Calculated properties

cubic Rb2GeF6 in Fm-3m by PBE0 -> atomic volume 18 Å³ per atom [lab value: Rb2GeF6 (P63mc): volume = 16.35 Å³/atom (diffraction)]